α-BeSO4 | vdW-DF-cx | lattice constant a: 4.477 Å | c: 6.961 Å; vs measured: a = 4.493, c = 6.894 Å (tetragonal)
tetragonal BaLa2ZnO5 in I4/mcm, tetragonal | HSE06+D3 (remark: of the electrons alone, at long wavelengths) | refractive index (RI): 2.05 | optical anisotropy Δn: 0.0239
CsCl-type CsBr in Pm-3m, cubic | r²SCAN0 | calculated energy gap: 6.8 eV; vs measured: band gap 7.3 eV
γ-Ag2WO4, r2SCAN-optimized structure | HSE06 | calculated smallest direct gap: 3.31 eV; vs measured: band gap 3.21 eV (powder, diffuse reflectance)